DFT results

Compound; Symmetry; Method; Volume [Å³/atom]; experimental value
Pd8Ag2Bi; C2/m; r²SCAN; 16.1; -
AgSeO3; P-1; r2SCAN+rVV10; 16.1; -
KHgSbTe3; Cmc21; r2SCAN+rVV10; 33.3; -
Co₂O₃; R3̄; r2SCAN+U; 9.1; -
In₃Sb; Pmmm; r2SCAN+rVV10; 26.6; -
YPt₂In₇; I4/mmm; r²SCAN; 22.9; -
HfNi₃Pt₄; I4/mmm; r²SCAN; 14.1; -
C₂H₇N; P2₁/c; r2SCAN+rVV10; 7.1; volume 8.25 Å³/atom (180 K, diffraction)
CsK2PuBr6; P21/c; r2SCAN+U; 40.6; -
Tc(HF₂)F₄; P1̄; r2SCAN+rVV10; 11.8; -
Ba₃In₂As₄; C2/m; r2SCAN+rVV10; 31.2; -
BiO₂; I4/m; r²SCAN; 19.9; BiO2 (P21/m): volume 23.80 Å³/atom (298 K, diffraction)
Ga₂SiF₆; Fm3̄m; r²SCAN; 14.7; -
Sc₇Ir₂S₂; Imm2; r²SCAN; 19.4; -
Ca₂Mn₂C₂N; C2/m; r²SCAN; 13.5; -
Ba₃CoSn₂O₉; P3̄m1; r2SCAN+U; 13.6; -
YPd₉In₂; P4/mmm; r²SCAN; 16.4; -
Bi₄(BO₃)₄(O₂); P1̄; r²SCAN; 13.2; -
BaNiPaSe₄; P2₁/m; r2SCAN+rVV10; 24.5; -
Sc₆Zn₅Si; Cmmm; r²SCAN; 18.2; -
BaCaBiSbO₆; P222; r²SCAN; 14.8; -
Hf₄Ru₃Ir; I4/mmm; r²SCAN; 17.0; -
LiCN; Pnma; r²SCAN; 17.5; volume 17.69 Å³/atom (diffraction)
La3Ru2In2; Pnma; r²SCAN; 24.9; -